DFT results

When neutral Te$_\text{Bi}$ (site 1 of 2) in InBi$_{4}$Te$_{7}$ [P$\bar{3}$m1] (36-atom host supercell) is calculated with HISS (remark: doubtful: the average over energy may be far from the value at the Fermi level itself, and can even change the other way), the D(E) averaged from about 0.4 eV below to about 0.4 eV above E$_{F}$ is 0.156 states/eV per atom.
When S$_\text{N}$ in trimanganese dinitride [I4/mmm] (1 of 10 replaced) is calculated with DFT (LDA) (remark: not the ground state), the D(E) averaged from about 0.4 eV below to about 0.4 eV above E$_{F}$ is 0.926 states/eV per atom, the spin polarisation of the electronic states near the Fermi level is -7.14 %, the total magnetic moment per cell is 24.33 μB and the max. atomic spin moment m$_{s}$ is 2.468 μB.
When neutral Ni$_\text{Ge}$ in CaNiRuGe$_{2}$ [I$\bar{4}$m2] (25-atom host supercell) is calculated with DFT-r2SCAN, the D(E) averaged from about 0.4 eV below to about 0.4 eV above E$_{F}$ is 0.510 states/eV per atom.
When Bi$_\text{Pt}$ in L12-ordered Fe$_{3}$Pt (1 of 8 replaced) is calculated with DFT-PBEsol, the D(E) averaged from about 0.4 eV below to about 0.4 eV above E$_{F}$ is 1.203 states/eV per atom, the spin polarisation of the electronic states near the Fermi level is -26.33 % and the max. atomic spin moment m$_{s}$ is 2.553 μB.
We ran MS-PBEl on 4Hb-tantalum(IV) selenide and found that its D(E) averaged from about 0.4 eV below to about 0.4 eV above E$_{F}$ is 0.535 states/eV per atom.
When Rh$_\text{Ir}$ in HfMnIr$_{2}$ [Fm$\bar{3}$m] (1 of 16 replaced) is calculated with DFT-r2SCAN, the D(E) averaged from about 0.4 eV below to about 0.4 eV above E$_{F}$ is 0.260 states/eV per atom, the spin polarisation of the electronic states near the Fermi level is 41.67 %, the total magnetic moment per cell is 40.05 μB and the max. atomic spin moment m$_{s}$ is 4.156 μB.
When CuIrPt$_{2}$Ni$_{4}$Al$_{8}$ [C2/m] is calculated with mBEEF, the D(E) averaged from about 0.4 eV below to about 0.4 eV above E$_{F}$ is 0.395 states/eV per atom.
Experimentally, Ni (Fm-3m) has an ordered moment of 0.62 μB (for Ni, neutron scattering). We ran AM05 on hcp nickel [P6$_{3}$/mmc] and found that its D(E) averaged from about 0.4 eV below to about 0.4 eV above E$_{F}$ is 1.680 states/eV per atom, its spin polarisation of the electronic states near the Fermi level is -67.61 % and its max. atomic spin moment m$_{s}$ is 0.597 μB.
When Rh$_\text{Ti}$ in Ti$_{3}$Se$_{4}$ [P6$_{3}$/m] (1 of 12 replaced) is calculated with DFT-HSE06, the D(E) averaged from about 0.4 eV below to about 0.4 eV above E$_{F}$ is 0.433 states/eV per atom.
When ZrPtSe$_{2}$Te$_{2}$ [P$\bar{3}$m1] is calculated with HSE06+D3(BJ), the D(E) averaged from about 0.4 eV below to about 0.4 eV above E$_{F}$ is 0.209 states/eV per atom.
When neutral Sn$_\text{Ag}$ (next to 10 Ag and 2 Sn) in Ag$_{7}$Sn [Fm$\bar{3}$m] (32-atom host supercell) is calculated with DFT-HSE06, the D(E) averaged from about 0.4 eV below to about 0.4 eV above E$_{F}$ is 0.242 states/eV per atom.
We ran AM05 on a neutral Ta vacancy in a sheet of TaPdNiTe3 (36-atom cell) and found that its D(E) averaged from about 0.4 eV below to about 0.4 eV above E$_{F}$ is 0.592 states/eV per atom.
When neutral V$_\text{O}$ in La$_{4}$Sn$_{2}$O [P2$_{1}$/m] (28-atom host supercell) is calculated with DFT-r2SCAN, the D(E) averaged from about 0.4 eV below to about 0.4 eV above E$_{F}$ is 0.782 states/eV per atom.
When Zr$_{3}$TaSe$_{8}$ [C2/m] is calculated with HSE06+D3(BJ), the D(E) averaged from about 0.4 eV below to about 0.4 eV above E$_{F}$ is 0.249 states/eV per atom.
We ran DFT-r2SCAN on MoRuIrO$_{6}$ [P3m1] and found that its D(E) averaged from about 0.4 eV below to about 0.4 eV above E$_{F}$ is 0.264 states/eV per atom, its spin polarisation of the electronic states near the Fermi level is 1.52 % and its max. atomic spin moment m$_{s}$ is 1.372 μB.
We ran TPSS on SrAg$_{2}$Si$_{2}$ [I4/mmm] and found that its D(E) averaged from about 0.4 eV below to about 0.4 eV above E$_{F}$ is 0.307 states/eV per atom.
We ran DFT-r2SCAN on P$_\text{S}$ in Sc$_{4}$ZnS$_{2}$ [P2$_{1}$/m] (1 of 8 replaced) and found that its D(E) averaged from about 0.4 eV below to about 0.4 eV above E$_{F}$ is 0.597 states/eV per atom.
When Cu7Zn2 [P-62m] is calculated with PBEsol+D3(BJ), the D(E) averaged from about 0.4 eV below to about 0.4 eV above E$_{F}$ is 0.285 states/eV per atom.
We ran DFT-PBEsol on neutral V$_\text{Ta}$ in MgTaRuCo [F$\bar{4}$3m] (32-atom host supercell) and found that its D(E) averaged from about 0.4 eV below to about 0.4 eV above E$_{F}$ is 0.608 states/eV per atom.
When neutral V$_\text{Ba}$ in BaPt$_{2}$CuGa$_{4}$ [R$\bar{3}$m] (32-atom host supercell) is calculated with DFT-HSE06, the D(E) averaged from about 0.4 eV below to about 0.4 eV above E$_{F}$ is 0.303 states/eV per atom.
When Fe$_{3}$Co$_{4}$Pt [I4/mmm] is calculated with DFT-r2SCAN, the D(E) averaged from about 0.4 eV below to about 0.4 eV above E$_{F}$ is 0.563 states/eV per atom, the spin polarisation of the electronic states near the Fermi level is -56.86 % and the max. atomic spin moment m$_{s}$ is 3.171 μB.
We ran DFT-HSE06 on Ga$_\text{Sn}$ (10-fold site) in Pt$_{2}$Sn$_{3}$ [P6$_{3}$/mmc] (Ga doping level: 16.7%) and found that its D(E) averaged from about 0.4 eV below to about 0.4 eV above E$_{F}$ is 0.246 states/eV per atom.
We ran DFT-PBEsol on Bi substituting for Ta in TaPd [P4/nmm] (1 in 16) and found that its D(E) averaged from about 0.4 eV below to about 0.4 eV above E$_{F}$ is 0.535 states/eV per atom.
We ran DFT-HSE06 on La4CuZn [P4/mmm] and found that its D(E) averaged from about 0.4 eV below to about 0.4 eV above E$_{F}$ is 0.903 states/eV per atom.